Simulation summary

Compound & Symmetry & experimental value & Functional & Remark & Result \\
\hline
BiCu3O6 & Cmmm & - & r²SCAN & - & max. atomic moment 0.87 Bohr magnetons; saturation magnetization 0.42 T; abs(P(E_F)) 96 %; lowest energy among non-FM spin configurations, referenced to FM 14 meV per magnetic atom \\
Fe7Si4O16 & P21/c & - & r2SCAN+U & - & max. atomic moment 3.99 Bohr magnetons; saturation magnetization 0.00 T; lowest energy among non-FM spin configurations, referenced to FM -37 meV per magnetic atom \\
Ca16MnSi7O32 & P1 & - & r²SCAN & the magnetic order is undecided & max. atomic moment 2.17 Bohr magnetons; saturation magnetization 0.05 T; lowest energy among non-FM spin configurations, referenced to FM 0.0 meV per magnetic atom \\
Fe3Hf2Tc & P63/mmc & - & r²SCAN & - & max. atomic moment 2.49 Bohr magnetons; saturation magnetization 0.00 T; abs(P(E_F)) 0.00 %; lowest energy among non-FM spin configurations, referenced to FM -9 meV per magnetic atom \\
CrGaSe3 & Pnma & - & r²SCAN & - & max. atomic moment 2.94 Bohr magnetons; saturation magnetization 0.00 T; lowest energy among non-FM spin configurations, referenced to FM -3 meV per magnetic atom \\
cubic perovskite strontium nickelate & - & - & r²SCAN & - & max. atomic moment 0.82 Bohr magnetons; saturation magnetization 0.25 T; abs(P(E_F)) 76 %; lowest energy among non-FM spin configurations, referenced to FM 38 meV per magnetic atom \\
Pd15ReSe32 & P-1 & - & r²SCAN & - & max. atomic moment 1.09 Bohr magnetons; saturation magnetization 0.02 T; abs(P(E_F)) 38 %; lowest energy among non-FM spin configurations, referenced to FM 4 meV per magnetic atom \\
Al7CoGd8O24 & P-1 & - & HSE & - & max. atomic moment 6.88 Bohr magnetons; saturation magnetization 0.00 T; lowest energy among non-FM spin configurations, referenced to FM -1 meV per magnetic atom \\
calcite-type vanadium(III) borate & - & saturation moment per atom = 0.362 μB (single crystal, static magnetisation) & HSE & - & max. atomic moment 1.60 Bohr magnetons; saturation magnetization 0.52 T; lowest energy among non-FM spin configurations, referenced to FM 3 meV per magnetic atom \\
Co2P2O7 & P21/c & - & r2SCAN+U & - & max. atomic moment 2.62 Bohr magnetons; saturation magnetization 0.00 T; lowest energy among non-FM spin configurations, referenced to FM -3 meV per magnetic atom \\
Cs2MnS2 & Ibam & - & r²SCAN & - & max. atomic moment 4.11 Bohr magnetons; saturation magnetization 0.00 T; lowest energy among non-FM spin configurations, referenced to FM -149 meV per magnetic atom \\
LuSc3Mn4Si4 & Pm & - & r²SCAN & - & max. atomic moment 3.44 Bohr magnetons; saturation magnetization 0.00 T; abs(P(E_F)) 0.00 %; lowest energy among non-FM spin configurations, referenced to FM -126 meV per magnetic atom \\
Gd5Pb3 & P63/mcm & - & r2SCAN+rVV10 & - & max. atomic moment 7.40 Bohr magnetons; saturation magnetization 1.85 T; abs(P(E_F)) 78 %; lowest energy among non-FM spin configurations, referenced to FM 31 meV per magnetic atom \\
InO4Ru & P2/c & - & r²SCAN & - & max. atomic moment 1.40 Bohr magnetons; saturation magnetization 0.00 T; lowest energy among non-FM spin configurations, referenced to FM -82 meV per magnetic atom \\
NiFe2O4 & P4122 & NiFe2O4 (inverse spinel, Fd-3m): ordered moment = 4.73 μB (for Fe, octahedral B site, neutron diffraction); NiFe2O4 (spinel, Fd-3m): saturation magnetisation = 0.339 T (298 K) & r2SCAN+U+rVV10 & - & max. atomic moment 3.94 Bohr magnetons; saturation magnetization 0.32 T; lowest energy among non-FM spin configurations, referenced to FM -213 meV per magnetic atom \\
Ag8Cu8Ge8Hg7MnS32 & I-4 & - & r2SCANh & the magnetic order is undecided & max. atomic moment 4.33 Bohr magnetons; saturation magnetization 0.04 T \\